Relaxed structures from a DFT study of Ba on Hf's site in HfZrO4 (Cmmm)

They can include metastable forms and reference structures, such as a clean host or a free molecule. Learned potentials proposed many of the starting structures, and made any amorphous part.

A periodic cell (BaHf11O48Zr12), relaxed in DD-RSH-CAM with forces of up to 0.17 eV/Å left:
72
Lattice="6.855 -6.8707 0 -6.855 -6.8707 0 0 0 -9.7154" pbc="T T T"
Zr 3.567 -6.9 -8.157
O -0.618 -12.363 -8.141
Zr -0.02 -10.284 -8.101
O 3.442 -9.024 -8.123
O -3.441 -8.931 -8.143
O -0.069 -8.198 -8.117
O -0.063 -5.599 -8.121
O -3.425 -4.845 -8.122
O 3.443 -4.763 -8.132
Zr -0.042 -3.457 -8.101
Zr -3.045 -6.886 -7.893
O 0.77 -12.277 -7.782
O -0.021 -1.48 -7.849
O -4.616 -6.987 -6.566
Hf 3.402 -10.31 -6.482
O -1.346 -10.248 -6.473
O 1.334 -10.124 -6.473
Hf 0.146 -6.878 -6.475
O 2.157 -6.897 -6.535
Hf 6.833 -6.891 -6.498
O -1.361 -3.541 -6.46
O 1.335 -3.546 -6.508
Hf 3.404 -3.457 -6.496
O 4.757 -6.944 -6.441
O -1.987 -6.89 -6.311
O 0.072 -12.397 -4.922
Zr 0.01 -10.285 -4.876
O -3.498 -9.005 -4.867
O 3.455 -9.015 -4.855
O 0.084 -8.188 -4.869
Zr -3.586 -6.906 -4.862
Zr 3.428 -6.899 -4.883
O 0.113 -5.561 -4.892
O -3.54 -4.803 -4.893
O 3.446 -4.779 -4.889
Zr 0.007 -3.449 -4.886
O 0.096 -1.336 -4.924
O -1.999 -6.879 -3.427
O -1.366 -10.234 -3.293
O 1.327 -10.245 -3.258
Hf 0.135 -6.872 -3.28
O 4.763 -6.868 -3.304
Hf 6.825 -6.855 -3.309
O -1.368 -3.58 -3.314
O 1.331 -3.557 -3.266
Hf -3.458 -3.475 -3.266
Hf 3.403 -3.475 -3.269
O 2.148 -6.893 -3.238
O -4.67 -6.886 -3.139
O -0.049 -1.495 -1.994
O -0.017 -12.315 -1.893
Zr -3.041 -6.895 -1.835
Zr -0.045 -10.337 -1.657
O -0.063 -8.178 -1.658
Zr -0.047 -3.457 -1.674
O 3.441 -9.039 -1.65
O -3.471 -8.923 -1.622
Zr 3.537 -6.904 -1.613
O -0.065 -5.59 -1.634
O -3.461 -4.865 -1.6
O 3.447 -4.763 -1.625
Ba -6.199 -7.027 -0.077
O 1.309 -10.347 -0.03
O -1.355 -10.229 -0.036
O 4.716 -6.975 -0.048
O -2.152 -6.898 -0.013
Hf 0.079 -6.901 -0.03
O 2.107 -6.893 -0.018
Hf -3.436 -3.456 -0.018
O -1.352 -3.468 -0.028
Hf 3.431 -3.442 -0.022
O 1.301 -3.339 -0.032

A periodic cell (BaHf11O48Zr12, charge -1, net moment 1 μB), relaxed in DD-RSH-CAM with forces of up to 0.19 eV/Å left:
72
Lattice="6.855 -6.8707 0 -6.855 -6.8707 0 0 0 -9.7154" pbc="T T T"
O -2.052 -6.899 -9.71
O -0.64 -12.342 -8.066
Zr 0.003 -10.277 -8.097
O -3.416 -8.967 -8.121
O 3.44 -9.018 -8.124
O -0.007 -8.209 -8.119
Zr 3.532 -6.896 -8.146
O -0.004 -5.59 -8.126
O -3.403 -4.806 -8.108
O 3.444 -4.766 -8.133
Zr -0.02 -3.47 -8.097
Zr -3.189 -6.883 -7.984
O 0.773 -12.283 -7.807
O -0.035 -1.508 -7.803
Hf 3.424 -10.307 -6.483
O -1.329 -10.228 -6.471
O 1.349 -10.138 -6.466
O -4.656 -6.994 -6.515
Hf 0.095 -6.875 -6.483
O 2.131 -6.896 -6.522
O -1.347 -3.558 -6.46
O 1.353 -3.548 -6.499
Hf 3.425 -3.454 -6.494
Hf -0.01 -0.017 -6.493
O 4.741 -6.95 -6.445
O -2.021 -6.888 -6.396
O 0.042 -12.389 -4.929
Zr 0.02 -10.282 -4.875
O -3.476 -9.01 -4.866
O 3.472 -9.011 -4.857
O 0.057 -8.188 -4.873
Zr 3.421 -6.898 -4.883
O 0.085 -5.561 -4.895
O -3.518 -4.796 -4.895
O 3.468 -4.784 -4.891
Zr 0.018 -3.445 -4.887
O 0.06 -1.342 -4.926
Zr -3.521 -6.905 -4.847
O -2.028 -6.88 -3.364
Hf -0.005 -13.724 -3.323
O -1.35 -10.228 -3.298
O 1.344 -10.246 -3.265
Hf 0.088 -6.872 -3.279
O 4.754 -6.865 -3.302
O -1.353 -3.593 -3.322
O 1.348 -3.563 -3.276
Hf -3.438 -3.477 -3.266
Hf 3.423 -3.473 -3.267
O -4.7 -6.881 -3.173
O 2.124 -6.891 -3.248
O -0.065 -1.524 -2.048
O -0.038 -12.294 -1.926
Zr -0.03 -10.329 -1.662
O 3.444 -9.03 -1.651
O -0.02 -8.185 -1.66
Zr -3.128 -6.892 -1.707
Zr -0.032 -3.469 -1.683
O -3.422 -8.964 -1.647
Zr 3.513 -6.901 -1.626
O -0.022 -5.586 -1.634
O -3.405 -4.821 -1.623
O 3.448 -4.767 -1.622
Ba -6.401 -7.046 -0.079
Hf -3.418 -10.301 -0.022
O 1.322 -10.346 -0.037
O -1.337 -10.238 -0.031
O 4.673 -6.965 -0.044
Hf 0.089 -6.905 -0.03
O 2.11 -6.891 -0.022
Hf -3.431 -3.46 -0.021
O -1.333 -3.453 -0.027
O 1.311 -3.334 -0.037

A periodic cell (BaHf11O48Zr12, charge -2), relaxed in DD-RSH-CAM:
72
Lattice="6.855 -6.8707 0 -6.855 -6.8707 0 0 0 -9.7154" pbc="T T T"
Zr 0.003 -10.354 -8.077
O -3.426 -8.966 -8.093
O 3.435 -8.967 -8.093
O 0.006 -8.219 -8.07
Zr -3.354 -6.847 -8.096
Zr 3.372 -6.847 -8.096
O 0.003 -5.598 -8.104
O -3.374 -4.733 -8.095
O 3.389 -4.734 -8.096
Zr 0.002 -3.51 -8.058
O 0 -12.303 -7.835
O 0 -1.573 -7.65
Hf -3.43 -10.295 -6.47
O -1.345 -10.242 -6.454
O 1.354 -10.245 -6.456
O -4.719 -6.851 -6.493
Hf 0.006 -6.883 -6.462
O 4.729 -6.851 -6.489
Hf -3.417 -3.425 -6.47
Hf -6.85 -6.865 -6.438
O -2.069 -6.867 -6.432
O 2.081 -6.866 -6.436
O -1.348 -3.584 -6.438
O 1.357 -3.582 -6.441
O 0.006 -12.387 -4.857
Zr 0.006 -10.301 -4.858
O -3.49 -8.968 -4.857
O 3.496 -8.968 -4.858
O 0.008 -8.21 -4.858
Zr -3.445 -6.853 -4.858
Zr 3.451 -6.853 -4.858
O 0.007 -5.574 -4.858
O -3.487 -4.753 -4.857
O 3.495 -4.752 -4.858
Zr 0.006 -3.439 -4.857
O 0.008 -1.363 -4.857
Hf 0.004 -13.735 -3.277
O -1.344 -10.243 -3.261
O 1.354 -10.245 -3.26
O -2.07 -6.867 -3.282
Hf 0.006 -6.882 -3.253
O 2.081 -6.866 -3.279
O -1.347 -3.583 -3.277
O 1.357 -3.583 -3.275
Hf -3.429 -10.295 -3.244
O -4.719 -6.851 -3.223
O 4.729 -6.851 -3.226
Hf -3.416 -3.424 -3.245
O 0.002 -1.573 -2.065
O 0.002 -12.303 -1.879
Zr 0.004 -3.51 -1.657
Zr 0.004 -10.354 -1.638
O -3.426 -8.966 -1.622
O 3.435 -8.967 -1.622
O 0.007 -8.219 -1.645
Zr -3.354 -6.847 -1.619
Zr 3.371 -6.847 -1.618
O 0.003 -5.598 -1.611
O -3.374 -4.733 -1.62
O 3.389 -4.733 -1.619
Hf -3.421 -10.288 0
O -1.333 -10.317 0
O 1.342 -10.321 0.001
Hf 3.429 -10.289 0
Hf 0.008 -6.965 0
O -2.015 -6.905 0
O 2.03 -6.899 0
O -4.482 -6.761 0
O 4.5 -6.77 0
O -1.312 -3.365 0
O 1.32 -3.363 0
Ba 0.012 -0.302 0

A periodic cell (BaHf11O48Zr12, charge -1, net moment 1 μB), relaxed in DD-RSH-CAM with forces of up to 0.23 eV/Å left:
72
Lattice="6.855 -6.8707 0 -6.855 -6.8707 0 0 0 -9.7154" pbc="T T T"
O -2.029 -6.874 -9.714
O -1.304 -3.325 -9.7
Ba -0.036 -0.4 -9.627
Zr -0.002 -10.35 -8.087
O -3.416 -8.947 -8.107
O 3.426 -8.945 -8.099
O -0.004 -8.237 -8.072
Zr -3.378 -6.825 -8.104
Zr 3.339 -6.823 -8.113
O 0.024 -5.649 -8.112
O -3.381 -4.716 -8.108
O 3.356 -4.715 -8.088
Zr -0.021 -3.679 -8.111
O 0.006 -12.308 -7.851
O 0.271 -1.626 -7.56
Hf -3.416 -10.254 -6.484
Hf 3.422 -10.275 -6.481
O -1.346 -10.24 -6.454
O 1.34 -10.24 -6.452
Hf -0.001 -6.927 -6.451
O 4.764 -6.86 -6.524
O -4.728 -6.799 -6.471
O -1.346 -3.547 -6.495
O 1.315 -3.461 -6.499
Hf 0.015 -13.602 -6.353
O -2.071 -6.87 -6.448
O 2.079 -6.873 -6.434
O -3.48 -8.952 -4.859
O 3.491 -8.957 -4.862
Zr -3.426 -6.831 -4.854
Zr 3.463 -6.843 -4.867
O 0.002 -5.55 -4.899
O -3.464 -4.734 -4.868
O 3.463 -4.739 -4.891
Zr -0.036 -3.403 -4.875
O -0.018 -1.325 -4.86
O 0.006 -12.362 -4.812
Zr 0 -10.256 -4.843
O -0.005 -8.199 -4.838
Hf -3.439 -10.292 -3.256
O -1.349 -10.277 -3.255
O 1.342 -10.267 -3.254
O -2.071 -6.84 -3.273
Hf 0.004 -6.831 -3.257
O 2.082 -6.848 -3.301
O -1.347 -3.561 -3.285
O 1.337 -3.567 -3.303
Hf 3.428 -10.288 -3.247
Hf -6.846 -6.871 -3.216
O -4.726 -6.835 -3.234
O 4.732 -6.831 -3.231
O 0.015 -1.563 -2.024
O 0.005 -12.361 -1.78
O -0.005 -8.233 -1.687
Zr 0.018 -3.521 -1.679
Zr -0.009 -10.392 -1.635
O -3.436 -8.959 -1.636
O 3.434 -8.951 -1.635
Zr -3.383 -6.834 -1.617
Zr 3.367 -6.83 -1.63
O 0.002 -5.604 -1.598
O -3.38 -4.718 -1.615
O 3.367 -4.721 -1.629
Hf -3.431 -10.273 -0.01
O -1.341 -10.311 -0.002
O 1.333 -10.295 -0.002
Hf 3.413 -10.261 -0.008
Hf -0.009 -7.046 -0.037
O 2.014 -6.901 -0.011
O -4.522 -6.782 -0.002
O 4.489 -6.74 -0.004
O 1.306 -3.392 -0.006

A periodic cell (BaHf11O48Zr12, charge +2), relaxed in HSE06 with forces of up to 0.12 eV/Å left:
72
Lattice="6.855 -6.8707 0 -6.855 -6.8707 0 0 0 -9.7154" pbc="T T T"
O -1.385 -10.373 -9.682
O -2.184 -6.813 -9.673
O -4.865 -5.585 -8.616
Zr 3.529 -6.871 -8.151
Zr -0.045 -10.129 -8.114
O -3.467 -8.991 -8.121
O 3.455 -9.011 -8.1
O -0.18 -8.151 -8.096
O -0.025 -5.597 -8.122
O -3.74 -4.865 -8.117
O 3.336 -4.779 -8.134
Zr -0.097 -3.512 -8.088
O 0.782 -12.263 -7.943
Zr -3.094 -7.064 -7.89
O -0.142 -1.527 -7.783
O -1.372 -10.411 -6.545
O 1.291 -10.106 -6.484
O -4.669 -7.028 -6.529
O 2.152 -6.93 -6.506
O 4.822 -6.753 -6.503
O -1.46 -3.643 -6.479
O 1.286 -3.568 -6.489
Hf 3.345 -3.513 -6.469
Hf 3.343 -10.162 -6.383
Hf 0.129 -6.834 -6.444
Hf 0.043 -0.128 -6.408
O -2.022 -6.845 -6.322
O 0.118 -12.41 -4.919
Zr -0.055 -10.317 -4.875
O -3.487 -8.982 -4.895
O 0.011 -8.217 -4.896
Zr 3.454 -6.816 -4.869
O -3.618 -4.762 -4.905
Zr -0.059 -3.505 -4.87
O 0.053 -1.377 -4.891
O 3.48 -8.956 -4.823
Zr -3.571 -6.865 -4.842
O 0.097 -5.587 -4.849
O 3.399 -4.748 -4.843
O -2.024 -6.852 -3.393
Hf -0.014 -13.695 -3.279
Hf 3.345 -10.372 -3.256
O -1.408 -10.258 -3.278
O 1.279 -10.231 -3.257
Hf 0.125 -6.958 -3.268
O 4.774 -6.78 -3.302
O -1.437 -3.662 -3.321
O 1.288 -3.553 -3.27
Hf 3.35 -3.378 -3.256
O 2.145 -6.898 -3.244
O -4.681 -6.882 -3.115
O -0.166 -1.564 -2.095
O 0.014 -12.351 -1.807
Zr -3.073 -6.842 -1.789
O 3.449 -8.966 -1.7
Zr -0.109 -3.517 -1.696
Zr -0.081 -10.373 -1.644
O -3.494 -8.885 -1.566
O -0.149 -8.203 -1.623
Zr 3.546 -6.821 -1.627
O -0.081 -5.618 -1.646
O -3.512 -4.793 -1.572
O 3.39 -4.733 -1.641
Hf 3.372 -10.137 -0.108
Ba -6.359 -7.32 -0.112
O 1.285 -10.166 -0.022
Hf 0.072 -6.878 -0.043
O 2.097 -6.918 -0.036
O 4.736 -6.884 -0.016
O -1.425 -3.49 -0.009
Hf 3.369 -3.485 -0.026
O 1.24 -3.312 -0.037

A periodic cell (BaHf11O48Zr12, charge +2), relaxed in DD-RSH-CAM with forces of up to 0.13 eV/Å left:
72
Lattice="6.855 -6.8707 0 -6.855 -6.8707 0 0 0 -9.7154" pbc="T T T"
O -1.377 -10.365 -9.685
O -2.213 -6.823 -9.675
O -4.873 -5.582 -8.6
Zr -0.036 -10.121 -8.117
O -3.455 -9.003 -8.114
O 3.445 -9.02 -8.106
O -0.163 -8.149 -8.104
Zr 3.508 -6.877 -8.146
O -0.026 -5.597 -8.116
O -3.757 -4.88 -8.099
O 3.352 -4.78 -8.133
Zr -0.084 -3.511 -8.089
O 0.78 -12.257 -7.933
Zr -3.111 -7.074 -7.889
O -0.115 -1.528 -7.775
O -1.359 -10.393 -6.545
O 1.295 -10.111 -6.483
O -4.671 -7.029 -6.513
O 2.148 -6.922 -6.498
O 4.812 -6.781 -6.51
O -1.44 -3.624 -6.483
O 1.293 -3.566 -6.485
Hf 3.356 -3.52 -6.468
Hf 3.354 -10.167 -6.386
Hf 0.125 -6.84 -6.443
Hf 0.039 -0.131 -6.4
O -2.023 -6.862 -6.335
O 0.089 -12.415 -4.918
Zr -0.049 -10.316 -4.875
O -3.486 -8.991 -4.892
O 0.015 -8.213 -4.891
Zr 3.457 -6.825 -4.871
O 0.087 -5.585 -4.856
O -3.596 -4.762 -4.902
Zr -0.048 -3.506 -4.87
O 0.045 -1.373 -4.887
O 3.468 -8.963 -4.827
Zr -3.56 -6.868 -4.843
O 3.408 -4.756 -4.846
O -2.027 -6.856 -3.382
Hf -0.023 -13.693 -3.28
Hf 3.353 -10.369 -3.257
O -1.397 -10.257 -3.282
O 1.282 -10.236 -3.26
Hf 0.118 -6.953 -3.269
O 2.141 -6.892 -3.255
O 4.762 -6.796 -3.292
O -1.419 -3.637 -3.319
O 1.293 -3.552 -3.273
Hf 3.36 -3.386 -3.257
O -4.679 -6.882 -3.135
O -0.149 -1.553 -2.088
O 0.007 -12.332 -1.833
Zr -3.093 -6.85 -1.796
O 3.442 -8.972 -1.689
Zr -0.097 -3.506 -1.694
Zr -0.079 -10.362 -1.649
O -3.48 -8.9 -1.574
O -0.134 -8.19 -1.625
Zr 3.518 -6.827 -1.626
O -0.079 -5.609 -1.647
O -3.494 -4.792 -1.584
O 3.396 -4.735 -1.64
Hf 3.38 -10.153 -0.108
Ba -6.422 -7.278 -0.105
O 1.289 -10.178 -0.025
Hf 0.06 -6.865 -0.046
O 2.078 -6.909 -0.033
O 4.696 -6.888 -0.018
O -1.411 -3.479 -0.007
Hf 3.376 -3.488 -0.029
O 1.248 -3.306 -0.036
